DFT results

CaGe(BO3)2 (space group R-3) by HSE06 -> net magnetic moment 0.00 μB per atom
Sr3CdS4 (space group No. 215), (311) surface by r2SCAN -> surface energy 0.54 J/m²
CaIn2O4 (space group No. 227) by r2SCAN -> shear modulus 41 GPa, Young's modulus 112 GPa
2H-BaCoO3, (10-10) surface by RPBE -> adsorption energy of H by RPBE -0.94 eV, adsorption energy of CH3 by RPBE 0.64 eV, adsorption energy of H less that of CH3 by RPBE -1.58 eV
YCu2Sb2 (space group No. 129), (103) surface by r2SCAN -> work function 4.30 eV
PuAgIn (space group No. 187) by r2SCAN -> formation energy -0.34 eV per atom
CaS3O10 (space group No. 14) by an optimally tuned hybrid -> calculated band gap 9.68 eV
PrLu8Y7O16(O2)8 (space group No. 8) by HSE06 (remark: 4f levels left out) -> calculated band gap with spin-orbit coupling 5.69 eV
Y13Co2 (space group No. 2) by r2SCAN -> formation energy 0.03 eV per atom
Zr3Ge (space group No. 82) by r2SCAN -> mean energy of a set of vacancies 2.44 eV
LaTiSbO6 (space group No. 149) by r2SCANh -> formation energy -2.87 eV per atom
Te2O5 (space group No. 4) by r2SCAN -> depth of the self-trapped hole's level 1.69 eV, hole self-trapping energy 0.441 eV
InS (space group No. 58) by r2SCAN -> volume 25.0 Å³ per atom [measured: volume = 23.29 Å³/atom (diffraction)]
Cu2BeGeSe4 (space group No. 82) by r2SCAN -> volume 20.2 Å³ per atom
Nb2Fe3Al (space group P63/mmc) by r2SCAN -> bulk modulus 164 GPa
zinc-blende AlAs, (110) surface by r2SCAN -> surface energy 0.86 J/m²
Ba2GaGeP (space group No. 11), (20-1) surface by r2SCAN -> surface energy 0.44 J/m²
Zr3O2 (space group No. 167), (11-23) surface by RPBE -> adsorption energy of H by RPBE -1.00 eV
Ag2PbZnTe3S (space group Cm) by r2SCAN+rVV10 -> bulk modulus 48 GPa
ordered Hf0.5Zr0.5O2 (space group No. 14), Ti_Hf by the study of a defect in DD-RSH-CAM (in r2SCAN's lattice) -> defect's donor level by DD-RSH-CAM, below the conduction-band bottom 5.02 eV
chalcopyrite CuAlS2 (space group No. 122), (110) surface by r2SCAN+rVV10 -> ionization potential 5.68 eV
PbMgCdO4 (space group No. 91) by r2SCAN -> net magnetic moment 0.00 μB per atom
CeRhGa3 (space group Cmcm) by r2SCAN -> largest atomic moment 0.92 μB, magnetisation 0.00 T, size of the spin polarisation at Fermi level 0.00 %, lead of parallel spins over the best other order -5 meV per magnetic atom
Ca7AuNb8F48 (space group No. 2) by r2SCAN -> calculated band gap 0.00 eV